Ge<sub>2</sub>SiP<sub>3</sub>, nanosheet, +3% equibiaxial in-plane strain by HSE06@PBE → calculated minimum vertical band gap 2.156 eV
zinc-blende GaN (F-43m), +2.4% biaxial strain in the (110) plane, other dimensions held by GFN1-xTB (tight binding) (remark: without LO-TO splitting) → highest optical phonon frequency at Γ 390 cm^-1; vs expt.: unstrained GaN (F-43m): highest zone-centre phonon = 552 cm⁻¹
ZnC<sub>2</sub>S<sub>4</sub> (P2<sub>1</sub>/c), -1% strain applied along the [001] axis by r2SCAN+D3(BJ) → volume 18.3 Å3/atom
CaIn2 (P63/mmc), +1.5% biaxial strain in the (10-10) plane by GGA-PBEsol → cell length c 7.752 Å, density ρ 5.582 g/cm³, average nearest-neighbor distance ⟨d<sub>NN</sub>⟩ 3.006 Å, minimum first-shell distance around Ca 3.215 Å, maximum first-shell bond length around calcium 3.876 Å, lattice strain Δd/d<sub>0</sub> of the (10-10) planes -0.887 %; vs expt.: unstrained CaIn2 (CaIn2 type, P63/mmc): a = 4.9, c = 7.75 Å
CaMgHf2P4 (P4/mmm, #123) by r²SCAN → lowest ω<sub>opt</sub>(Γ) (< 0 if imaginary) 46.71 cm^-1
InAlAsSb (R3m) by GGA-PBEsol (remark: doubtful) → density of states N(E) averaged over approximately E<sub>F</sub> ± 0.2 eV 0.046 states/eV per atom
GeSiN<sub>2</sub>O (P2<sub>1</sub>), +2.25% isotropic strain within the (100) plane by GGA-PBE → mean in-plane stress (negative in compression) 5.021 GPa
3R-gallium selenide by PBE+D3(BJ) → polycrystalline shear modulus in the Voigt-Reuss-Hill approximation 19.52 GPa, isotropic Young's modulus in the Voigt–Reuss–Hill (VRH) scheme 48.50 GPa, total energy with respect to the P63mc structure -0.40 meV per atom
Ba<sub>2</sub>ZrTiO<sub>6</sub> (P4/mmm), -3% strain applied along the [110] axis by PET-OMAD-S (machine-learned potential) → E<sub>strain</sub> 11.05 meV per atom, axial stress under uniaxial loading (tensile positive) -9.076 GPa
MoReS4, sheet, +1.6% biaxial strain in its plane by PET-OMAD-S (machine-learned potential) → E<sub>strain</sub> 5.441 meV per atom, average in-plane stress (tensile positive) 1.911 N/m
BaPbSn<sub>2</sub>O<sub>6</sub> (Cm) by GGA-PBEsol (remark: doubtful: it relaxed to a cell whose proportions differ from the given one's by over 8%) → ΔH<sub>f</sub> -1.87 eV atom⁻¹
magnesium oxide (P6<sub>3</sub>/mmc) by PET-OMAD-S (machine-learned potential) → volume 17.8 Å3/atom; vs expt.: MgO (Fm-3m): volume = 9.34 Å³/atom (296 K, diffraction)